Simulation summary

Task: estimate the r²SCAN+SOC result for In5Al (Cmmm).
Answer: average volume per atom 24.8 Å³ per atom

Q: What does DFT-PBEsol give for the ytterbium iron germanide YbFeGe (C2/m)?
A: The average volume per atom is 17.1 Å³ per atom.
When it is measured, the volume is 18.36 Å³/atom (diffraction).

Q: What does DFT-r2SCAN give for the tin lead fluoride SnPb3F12 (P4/mmm)?
A: The average volume per atom is 22.2 Å³ per atom.

Task: estimate the DFT-PBEsol result for FeGe2NaO6 (C2/c) (remark: not the ground state).
Answer: average volume per atom 11.9 Å³ per atom

Q: What does DFT-PBEsol give for GeSnTe2 (Cm)?
A: The average volume per atom is 28.6 Å³ per atom.

Task: estimate the DFT-HSE06 result for CaCu4MgSe6Si2Te2 (Cm).
Answer: average volume per atom 24.1 Å³ per atom

Task: estimate the DFT-PBEsol result for Au4Cs6KP4Rb (Cm).
Answer: average volume per atom 32.3 Å³ per atom

Q: What does PET-MAD-S 1.6 (machine-learned potential) give for V2W7 (P-3m1)?
A: The average volume per atom is 15.4 Å³ per atom.

Q: What does DFT-r2SCAN give for Au8In2PbSb4Sn (Cmmm)?
A: The average volume per atom is 23.4 Å³ per atom.

Task: estimate the DFT-PBEsol result for intermetallic TaV4Pd (Cmmm).
Answer: average volume per atom 14.0 Å³ per atom

Q: What does DFT-PBEsol give for the strontium calcium copper phosphide SrCaCu2P2 (P-3m1) (remark: doubtful: it relaxed to a cell whose proportions differ from the given one's by over 8%)?
A: The average volume per atom is 18.9 Å³ per atom.

Task: estimate the PET-OMAD-S (machine-learned potential) result for intermetallic Ag2PdSn (P-6m2).
Answer: average volume per atom 18.1 Å³ per atom

Q: What does MACE-MPA-0 (machine-learned potential) give for Li3BiO4 (I-43m)?
A: The average volume per atom is 10.8 Å³ per atom.

Q: What does DFT-PBEsol give for LaLuO3 (P-6m2)?
A: The average volume per atom is 19.7 Å³ per atom.

Q: What does DFT-r2SCAN give for Sc8C2Bi3Pb (Amm2)?
A: The average volume per atom is 21.8 Å³ per atom.

Task: estimate the PET-OMat-S (machine-learned potential) result for intermetallic PtNiAuGa (P4mm).
Answer: average volume per atom 14.6 Å³ per atom

Task: estimate the SevenNet-0+D3(BJ) (machine-learned potential) result for Br3Ca4ClF2H2 (Fmm2) (remark: doubtful: it relaxed to a cell whose proportions differ from the given one's by over 8%).
Answer: average volume per atom 18.5 Å³ per atom

Q: What does DFT-PBEsol give for Na2S4SbSc (P2/m)?
A: The average volume per atom is 21.0 Å³ per atom.

Q: What does DFT-HSE06 give for AcBrLa2O4 (P4/mmm)?
A: The average volume per atom is 20.9 Å³ per atom.

Task: estimate the DFT-PBEsol result for the iron germanide Fe5Ge3 (Im-3m).
Answer: average volume per atom 11.3 Å³ per atom

Task: estimate the WC result for the copper gold aluminum selenide CuAuAl2Se4 (I-4).
Answer: average volume per atom 23.1 Å³ per atom

Task: estimate the MACE-MPA-0 (machine-learned potential) result for the magnesium yttrium rhodium antimonide MgYRh4Sb2 (R-3m).
Answer: average volume per atom 17.6 Å³ per atom

Q: What does PET-OMat-S (machine-learned potential) give for intermetallic CrAu4 (I4/m)?
A: The average volume per atom is 17.3 Å³ per atom.

Task: estimate the PET-OMat-S (machine-learned potential) result for the lithium tin arsenide LiSnAs (R-3m).
Answer: average volume per atom 23.1 Å³ per atom

Task: estimate the PET-OMAD-S (machine-learned potential) result for Cd7Hg2S4Se6Zn (Cm).
Answer: average volume per atom 26.2 Å³ per atom

Task: estimate the MACE-MPA-0 (machine-learned potential) result for intermetallic V8Mo (I4/mmm).
Answer: average volume per atom 13.6 Å³ per atom

Q: What does PET-OMAD-S (machine-learned potential) give for Ge2Si2Ti5W (Cmmm)?
A: The average volume per atom is 15.0 Å³ per atom.

Task: estimate the DFT-PBEsol result for BaCu2La2S6Sr (Amm2).
Answer: average volume per atom 23.5 Å³ per atom

Task: estimate the DFT-PBEsol result for the magnesium cobalt rhodium silicide Mg4CoRh3Si2 (Amm2).
Answer: average volume per atom 15.4 Å³ per atom

Task: estimate the DFT-r2SCAN result for VRh3 (Pm-3m).
Answer: average volume per atom 13.5 Å³ per atom
Experimentally, it has a volume of 13.55 Å³/atom (diffraction).

Task: estimate the SevenNet-0 (machine-learned potential) result for the calcium magnesium hafnium nitride CaMg2Hf9N3 (P-3m1).
Answer: average volume per atom 18.8 Å³ per atom

Q: What does DFT-PBEsol give for intermetallic Ag3Cu7 (P4mm)?
A: The average volume per atom is 13.0 Å³ per atom.